ordered Ba0.5Sr0.5Cl2 [No. 123], (110)-plane biaxial strain: +2.4%, cell clamped out of plane by DFT (PBEsol) → calculated smallest direct gap 5.004 eV
2H-AgAlO2, +1.2% shear deformation between [11-20] and [1-100] by DFT (PBEsol) (remark: doubtful: two programs disagree under PBEsol) → hole mass (harmonic mean over directions) 2.762 m_e
Mo3Al2 [No. 127] by PET-MAD-S 1.6 (machine-learned potential) (remark: without LO-TO splitting) → highest zone-center phonon frequency 528 cm⁻¹
B2 PuSe by SevenNet-l3i5 (machine-learned potential) → longitudinal speed of sound in a polycrystal 3.164 km/s, transverse speed of sound in a polycrystal 1.884 km/s, elastic Debye temperature 215.5 K
Mo5Ru3Ni2 [No. 8] by hybrid DFT (HSE06) → density of states within about 0.2 eV of the Fermi level 0.648 states/eV per atom
cubic HfO2 [No. 225] by DFT (r2SCAN) → volume 11 Å³ per atom [experiment: volume 11.15 Å³/atom (diffraction)]
In2GeF6 [C2/m] by DFT (PBEsol) → mean distance from the Ge site to its 6 nearest neighbours 1.829 Å
Cd3Zn2Se2Te3 [R3m], +6.75% shear strain between [1-100] and [0001] by DFT (PBEsol) (remark: doubtful: the gap is so narrow that the bands may be inverted) → mean electron effective mass 0.06 electron masses
KYO2 [P63/mmc] by rev-vdW-DF2 → calculated smallest direct gap 4.152 eV
Co2Ru2GeSi [No. 99] by rev-vdW-DF2+SOC → net magnetic moment 0.3 μB per atom
KHBr2 [No. 140] by MACE-MPA-0 (machine-learned potential) → formation energy -1.2 eV per atom
C10H10O4S2 [P-1], at 8 GPa by SCAN → calculated band gap 2.7 eV
ThMn2Si2 [No. 139], parallel (FM) spin order by DFT (PBEsol) → lattice constant a 3.952 Å, lattice constant c 10.24 Å, density 8.264 g/cm³, mean distance to the nearest neighbour 2.498 Å [experiment: ThMn2Si2 (ThCu2Si2 type, I4/mmm): a = 4.019, c = 10.483 Å (293 K)]
C5H4Br2OS2 [C2/c] by r²SCAN+D3(BJ)-ATM → calculated smallest direct gap 2.748 eV
In5NP2As2 [R3m] by DFT (LDA) → formation energy -0.1 eV per atom
Zn4HgO5 [C2/m] by DFT (r2SCAN) → density of states within about 0.2 eV of the Fermi level 0.060 states/eV per atom
Na4CdAs2 [No. 166], (0001)-plane biaxial strain: +2.4%, cell clamped out of plane by hybrid DFT (HSE06) → calculated smallest direct gap 1.153 eV, hole mass (harmonic mean over directions) 0.639 m_e, energy relative to the unstrained cell 5.519 meV/atom, mean in-plane stress, positive in tension 1.183 GPa
ordered Mg0.625Zn0.375 [No. 65], lattice parameters set to Mg5Au3 values by hybrid DFT (HSE06) → calculated band gap 0.0 eV
C30H18 [No. 15], under an applied pressure of 8 GPa by r²SCAN+D4 → calculated smallest direct gap 0.907 eV
Ba2UCrO6 [No. 123], P4/mmm ordered phase, 33% dissimilar pairs by PBEsol+U → net magnetic moment 0.4 μB per atom
Ag4Au4Al [No. 8], +2% (001) biaxial strain by EAM (force field) → volume 17 Å³ per atom
CrRhPd6 [P4/mmm] by MS-B86bl (remark: not the ground state; doubtful) → net magnetic moment 0.2 μB per atom
MoCo3 [No. 139] by DFT (PBEsol) → net magnetic moment 0.4 μB per atom
SrLaAgSe3 [No. 12], +0.75% (010) biaxial strain by hybrid DFT (HSE06) → calculated band gap 1.7 eV
rock-salt YN [No. 225], +1.6% (110) biaxial strain by DFT (r2SCAN) → lowest optical phonon at the zone centre (negative if imaginary) 149.0 cm⁻¹
HfZrSi2C4 [No. 156], +1.5% (0001) biaxial strain by ωB97X → calculated smallest direct gap 6.098 eV, median energy of the optical transitions 10.33 eV
CO2 [No. 180] by TASK → mean electron effective mass 1.21 electron masses
chalcopyrite CuAlSe2, (100)-plane biaxial strain: +3%, cell clamped out of plane by DFT (PBEsol) → hole mass (harmonic mean over directions) 0.290 m_e, energy relative to the unstrained cell 17.55 meV/atom, mean in-plane stress, positive in tension 4.164 GPa
HfMn2As2 [No. 139] by hybrid DFT (HSE06) → formation energy 0.4 eV per atom
Nb3V5Ni [No. 44] by DFT (PBEsol) → volume 14 Å³ per atom
CaPdO3 [No. 194], under an applied pressure of 8 GPa by hybrid DFT (HSE06) → calculated smallest direct gap 3.397 eV, hole mass (harmonic mean over directions) 2.037 m_e
ordered InP0.5As0.5 [No. 156] by PBEsol+D3 → volume 26 Å³ per atom